{"compound": "Zn₂Cd₃SSe₄", "space_group": "Imm2", "system": "+1.5% (001) biaxial strain", "method": "r²SCAN", "remark": "without LO-TO splitting", "highest-frequency Γ mode without LO–TO splitting [cm^-1]": 281}
{"compound": "CsZn2BO3Cl2", "space_group": "R32", "system": "-0.5% biaxial strain in the (0001) plane", "method": "HSE", "average volume per atom [A^3/atom]": 23.3}
{"compound": "HfNb₂C₂", "space_group": "Immm", "method": "r²SCAN", "theoretical density [g/cm^3]": 9.283, "⟨dNN⟩ [angstrom]": 2.206, "unit-cell edge length a [angstrom]": 3.223, "lattice parameter b [angstrom]": 4.367, "c-axis lattice parameter [angstrom]": 9.870, "mean bond length between the Hf site and its 4 nearest neighbours [angstrom]": 2.294}
{"compound": "NaMg₄Sb₃", "space_group": "R3̄m", "method": "HSE", "calculated lowest direct band-gap energy E_dir [eV]": 1.451}
{"compound": "Sr₂Ag₃AuAl₆", "space_group": "P6̄m2", "method": "GGA-PBEsol", "E_form [eV atom⁻¹]": -0.37}
{"compound": "stannite-type Cu₂ZnSnSe₄", "method": "vdW-DF3-opt1", "calculated E_gap [eV]": 0.00, "lab value": "Cu2ZnSnSe4 (I-4): band gap 1.0 eV (direct)"}
{"compound": "InSe", "space_group": "Cm", "method": "vdW-DF3-opt2", "average volume per atom [A^3/atom]": 29.6}
{"compound": "Ge₅S₂Se₂Te", "space_group": "R3m", "method": "GGA-PBEsol", "average volume per atom [A^3/atom]": 21.6}
{"compound": "ordered Be₂Zr₀.₅Ti₀.₅", "space_group": "Immm", "method": "PET-MAD-S 1.6 (machine-learned potential)", "bulk modulus K [GPa]": 101}
{"compound": "WN", "space_group": "Pnma", "method": "GGA-PBEsol", "average volume per atom [A^3/atom]": 10.0, "lab value": "WN (P-6m2): volume 10.23 Å³/atom (diffraction)"}
{"compound": "coloradoite (HgTe)", "system": "+1.2% (001) biaxial strain", "method": "SOGGA", "average volume per atom [A^3/atom]": 34.3, "lab value": "unstrained HgTe (F-43m): volume 34.01 Å³/atom (diffraction)"}
{"compound": "LiTaRuSi", "space_group": "F-43m", "method": "MS2", "average volume per atom [A^3/atom]": 13.5}
{"compound": "Ba₂Ag₃In", "space_group": "Cm", "method": "GGA-PBEsol", "bulk modulus K [GPa]": 40}
{"compound": "ZnCdHfO4", "space_group": "Amm2", "method": "GGA-PBEsol", "maximum zone-centre phonon frequency ω_max of the modelled cell [cm^-1]": 712.3}
{"compound": "ZrRhPtPd", "space_group": "Pmmm", "method": "LDA", "E_form [eV atom⁻¹]": -0.91}
{"compound": "NbRu2In", "space_group": "Fm-3m", "method": "GW (G0W0@PBEsol)", "average DOS within approximately ±0.2 eV of the Fermi level [states/eV per atom]": 0.069}
{"compound": "Al₃BN₂P₂", "space_group": "P3m1", "method": "MACE-MPA-0 (machine-learned potential)", "E_form [eV atom⁻¹]": -0.72}
{"compound": "V₃Ag", "space_group": "Pm3̄n", "method": "HSE", "remark": "doubtful", "average volume per atom [A^3/atom]": 14.2}
{"compound": "InGaN2", "space_group": "R3m", "method": "GFN1-xTB (tight binding)", "average volume per atom [A^3/atom]": 14.9}
{"compound": "LiAg₃HfSe₄", "space_group": "P4̄3m", "method": "TM", "conduction-band effective mass [m_0]": 0.27}
{"compound": "In₂Ga₆Se₇S", "space_group": "P3m1", "system": "-0.5% (0001) biaxial strain", "method": "HSE06+D3(BJ)", "lowest ω_opt(Γ) (< 0 if imaginary) [cm^-1]": 13.91}
{"compound": "LaAgOSe", "space_group": "P4/nmm", "system": "+2% uniaxial strain along [001], other dimensions held", "method": "HSE", "lowest ω_opt(Γ) (< 0 if imaginary) [cm^-1]": 39.20}
{"compound": "Ta₂NbAsP₂", "space_group": "Amm2", "method": "GGA-PBEsol", "bulk modulus K [GPa]": 201}
{"compound": "Ti2Ga", "space_group": "I4/mmm", "method": "optB86b-vdW", "average DOS within approximately ±0.2 eV of the Fermi level [states/eV per atom]": 0.678, "avg. Fermi velocity vF [10⁵ m/s]": 3.049}
{"compound": "KPS", "space_group": "P2₁/m", "method": "r²SCAN", "average volume per atom [A^3/atom]": 27.2}
{"compound": "ordered BaTe₀.₂₅Se₀.₇₅", "space_group": "R3̄m", "method": "PET-MAD-S 1.6+D3(BJ) (machine-learned potential)", "E_form [eV atom⁻¹]": -2.37}
{"compound": "Ba₂Ag₂SeTeF₂", "space_group": "P4mm", "system": "+3% (100) biaxial strain", "method": "GGA-PBEsol", "remark": "without LO-TO splitting", "highest-frequency Γ mode without LO–TO splitting [cm^-1]": 242}
{"compound": "post-perovskite MgGeO₃", "space_group": "Cmcm", "system": "+2% (010) biaxial strain", "method": "DD-RSH-CAM", "calculated lowest direct band-gap energy E_dir [eV]": 6.005, "lab value": "unstrained MgGeO3 (Pbca): optical gap 5.68 eV (polycrystal, 295 K, diffuse reflectance)"}
{"compound": "SrAg₃Al₂", "space_group": "P6/mmm", "method": "HSE", "calculated E_gap [eV]": 0.00}
{"compound": "Ga₂Al₃P₃As₂", "space_group": "R3m", "system": "+0.5% (0001) biaxial strain", "method": "r²SCAN", "average volume per atom [A^3/atom]": 21.5}
{"compound": "SiF4", "space_group": "I-43m", "system": "at 6 GPa", "method": "r²SCAN+D3(BJ)", "average volume per atom [A^3/atom]": 11.7, "lab value": "SiF4 (I-43m) at ambient pressure: volume 15.83 Å³/atom (diffraction)"}
{"compound": "LaAl₂Si₂", "space_group": "P3̄m1", "method": "sX-LDA", "average DOS within approximately ±0.2 eV of the Fermi level [states/eV per atom]": 0.351}